## wurtzite zinc telluride (P63mc), under 4.5 GPa
DFT (LDA) results
reciprocal of the direction-averaged inverse hole effective mass: 0.248 m_e
experiment: ZnTe (zincblende, F-43m) at ambient pressure: hole mass 0.68 m_e (300 K)

## ZnBeS2 (P3m1), ε = +3% along [0001], all other strain components zero
WC results
reciprocal of the direction-averaged inverse hole effective mass: 0.524 m_e
strain energy Es: 8.058 meV per atom
σ_uniaxial (tensile > 0): 5.367 GPa

## cadmium carbonate (R-3c), in the ZnCO3 lattice
DFT-PBEsol results
reciprocal of the direction-averaged inverse hole effective mass: 1.401 m_e

## zinc-blende BP (F-43m), at 10 GPa
DFT-PBEsol results
reciprocal of the direction-averaged inverse hole effective mass: 0.279 m_e
Voigt–Reuss–Hill shear modulus: 175.4 GPa
modulus of elasticity (Hill average): 409.7 GPa
elastic stiffness constant C11: 389.8 GPa
elastic stiffness constant C12: 113.7 GPa
experiment: BP (F-43m) at ambient pressure: shear modulus 136 GPa, Young's modulus 324 GPa, C11 354 GPa (single crystal, picosecond interferometry at room temperature), C12 100 GPa (293 K)

## rock-salt sodium chloride, under 8 GPa
DFT-PBE results
reciprocal of the direction-averaged inverse hole effective mass: 1.107 m_e

## GaAlLi2Te4 (I-4)
DFT (LDA) results
reciprocal of the direction-averaged inverse hole effective mass: 0.368 m_e
Voigt–Reuss–Hill shear modulus: 13.28 GPa
modulus of elasticity (Hill average): 35.10 GPa
highest zone-center phonon frequency of the computed cell: 340.9 1/cm
mixing enthalpy with respect to I-42d LiGaTe2 and I-42d LiAlTe2: 0.712 meV per atom
νH: 0.322

## Al2InN3 (I-4m2), -3% equibiaxial strain in (001)
optB88-vdW results
remark: doubtful
reciprocal of the direction-averaged inverse hole effective mass: 0.528 m_e

## 3C-silicon carbide (F-43m), biaxially strained by +1% in the (001) plane, cell otherwise fixed
GFN1-xTB (tight binding) results
reciprocal of the direction-averaged inverse hole effective mass: 0.722 m_e
strain energy Es: 3.261 meV per atom
⟨σ∥⟩ (tension positive): 4.533 GPa
experiment: unstrained SiC (3C, F-43m): hole mass 0.45 m_e

## BN (F-43m), -3% biaxial strain in the (110) plane, other dimensions held
GFN1-xTB (tight binding) results
reciprocal of the direction-averaged inverse hole effective mass: 0.748 m_e
strain energy Es: 36.92 meV per atom
⟨σ∥⟩ (tension positive): -35.70 GPa

## zinc-blende gallium phosphide, -0.5% equibiaxial strain in (001)
DFT-PBE results
reciprocal of the direction-averaged inverse hole effective mass: 0.215 m_e
experiment: unstrained GaP (F-43m): hole mass 0.6 m_e (weighted average)

## AlInP2 (P-4m2), biaxially strained by +2.4% in the (100) plane, cell otherwise fixed
DFT-PBEsol results
reciprocal of the direction-averaged inverse hole effective mass: 0.224 m_e
strain energy Es: 14.10 meV per atom
⟨σ∥⟩ (tension positive): 3.944 GPa

## hexagonal sodium antimonide (P63/mmc), -1% equibiaxial strain in (0001)
PBE+D3(BJ) results
reciprocal of the direction-averaged inverse hole effective mass: 0.212 m_e

## lonsdaleite silicon, under 4 GPa
DFT-PBEsol results
remark: doubtful: the gap is so narrow that the bands may be inverted
reciprocal of the direction-averaged inverse hole effective mass: 0.272 m_e
experiment: Si (Fd-3m) at ambient pressure: hole mass 0.56 m_e (averaged mass)

## GaScN2 (P3m1), in the ScInN2 lattice
DFT-PBE results
remark: doubtful
reciprocal of the direction-averaged inverse hole effective mass: 0.513 m_e

## zirconium silicate (I41/amd)
DFT-PBEsol results
reciprocal of the direction-averaged inverse hole effective mass: 2.355 m_e
highest zone-center phonon frequency of the computed cell: 999.0 1/cm

## AlInN2 (R-3m), sheared by +3.38% between the [1-100] and [0001] axes
SCAN results
remark: doubtful
reciprocal of the direction-averaged inverse hole effective mass: 0.679 m_e